Computed values

CaSnO3 (space group R3c)
functional: GGA-PBEsol
theoretical smallest direct gap: 2.585 eV

tetragonal zircon BiO4V, under uniaxial strain of +4.5% in the [001] direction
functional: HSE
theoretical smallest direct gap: 3.655 eV

GaLiS4Zn2 (space group I-42m), P = 5 GPa
functional: LDA
theoretical smallest direct gap: 2.791 eV

Mg4RbSb3 (space group P4/mmm), P = 2 GPa
functional: HISS+SOC
theoretical smallest direct gap: 1.447 eV

Hg2MgSe4Zn (space group R3m), under uniaxial strain of +2.4% in the [0001] direction
functional: HISS+SOC
theoretical smallest direct gap: 1.111 eV
energy relative to the unstrained cell: 3.547 meV/atom
uniaxial stress, positive in tension: 1.822 GPa

BrHIn (space group C2/m)
functional: HSE
theoretical smallest direct gap: 2.649 eV

GeSe2Sn (space group Cm)
functional: vdW-DF-cx
theoretical smallest direct gap: 0.209 eV

Cd2Hg3MgTe6 (space group P3m1)
functional: r²SCAN+rVV10+SOC
remark: doubtful: the gap is so narrow that the bands may be crossed or inverted
theoretical smallest direct gap: 0.049 eV

CdHg2S5Zn2 (space group R3m)
functional: GGA-PBEsol
theoretical smallest direct gap: 0.443 eV

wurtzite TeZn, under biaxial strain of +0.75% in the (10-10) plane
functional: HSE
theoretical smallest direct gap: 2.161 eV
measured: TeZn (P63mc): band gap = 2.3 eV (nanostructure, micro-photoluminescence of single nanowires at room temperature)

AlCdInSe3Te (space group P1), under uniaxial strain of +3.6% in the [100] direction
functional: HSE
theoretical smallest direct gap: 2.136 eV

Ba3P2Se8 (space group R-3m)
functional: HSE
theoretical smallest direct gap: 1.385 eV

GaLiPdZr (space group F-43m), lattice fixed to that of LiZrPdAl
functional: PBEsol+SOC
theoretical smallest direct gap: 1.130 eV

γ-CuBr (space group F-43m)
functional: HSE
theoretical smallest direct gap: 2.156 eV
measured: band gap = 3.08 eV (γ, cubic, direct, at low temperature)

CaCdN4Si2 (space group I-4)
functional: GGA-PBEsol
theoretical smallest direct gap: 2.737 eV

Pb3Se2Te2Zn (space group R-3m)
functional: r²SCAN
theoretical smallest direct gap: 0.748 eV